In the lab, VMoO5 (P4/n) shows an ordered moment of 0.41 μB (for V, 2 K, neutron powder diffraction). Within r2SCAN, VMoO5 [P4/n, No. 85] is found to have a spin magnetic moment of V of 0.61 μ_B.

V4O7 [P-1] was studied in r2SCAN, where its spin magnetic moment of V equals 1.29 μ_B.

Within B3LYP, A15 V3Ga is found to have a spin magnetic moment of V of 1.70 μ_B.

lacunar spinel AlV4S8 [F-43m, No. 216] was studied in PBE, where its spin magnetic moment of V equals 0.71 μ_B.

In experiments on VOCl (Pmmn), the ordered moment is 1.3 μB (for V, 2 K, neutron powder diffraction). VOCl [Pmmn] was studied in rev-vdW-DF2, where its spin magnetic moment of V equals 1.45 μ_B.

lacunar spinel GaV4Se8 [F-43m, No. 216] was studied in BLYP, where its spin magnetic moment of V equals 1.20 μ_B.

V2CAs [P6_3/mmc, No. 194] was studied in r²SCAN0, where its spin magnetic moment of V equals 0.00 μ_B.

C15 HfV2 [Fd-3m] was studied in B3LYP, where its spin magnetic moment of V equals 1.59 μ_B.

Within LAK, layered LiVO2 [R-3m, No. 166] is found to have a spin magnetic moment of V of 1.48 μ_B.

VCo3 [P63/mmc] was studied in PBEsol, where its spin magnetic moment of V equals 0.00 μ_B and its spin magnetic moment of Co equals 0.00 μ_B.

calcite-type VBO3 was studied in r²SCAN+D4, where its spin magnetic moment of V equals 1.59 μ_B.